Computed values

TaMo₂ in P3̄m1; EAM (force field); average volume per atom 16.3 Å³ per atom
MgCdTe₂ in Cm; PET-OMAD-S (machine-learned potential); average volume per atom 33.8 Å³ per atom
NaN₃ in R3̄m, under biaxial strain of -1.6% in the (0001) plane; r²SCAN; average volume per atom 13.8 Å³ per atom
wurtzite BP, at 1.5 GPa; vdW-DF-cx; average volume per atom 11.8 Å³ per atom [experiment: BP (F-43m) at ambient pressure: volume 11.68 Å³/atom (diffraction)]
WMoC₂ in Imm2; r²SCAN; average volume per atom 10.4 Å³ per atom
AlB2-type ScB2 in P6/mmm, at 20 GPa; r²SCAN; average volume per atom 9.3 Å³ per atom [experiment: ScB2 (P6/mmm) at ambient pressure: volume 10.08 Å³/atom (diffraction)]
AlWCN in P3m1; optB86b-vdW; average volume per atom 11.9 Å³ per atom
TiAl in Pnma; SevenNet-0 (machine-learned potential); average volume per atom 16.4 Å³ per atom
Heusler NbNi2Ga in Fm-3m; LDA; average volume per atom 12.6 Å³ per atom
rock-salt LaP in Fm-3m; LDA; average volume per atom 26.2 Å³ per atom [experiment: volume 27.18 Å³/atom (diffraction)]
NaCl-type CaTe; PBE; average volume per atom 32.7 Å³ per atom [experiment: volume 31.93 Å³/atom (diffraction)]
InGaAlP₃ in P3m1, uniaxial strain ∥ [0001]: +2.4%; r2SCAN+D3(BJ); average volume per atom 22.2 Å³ per atom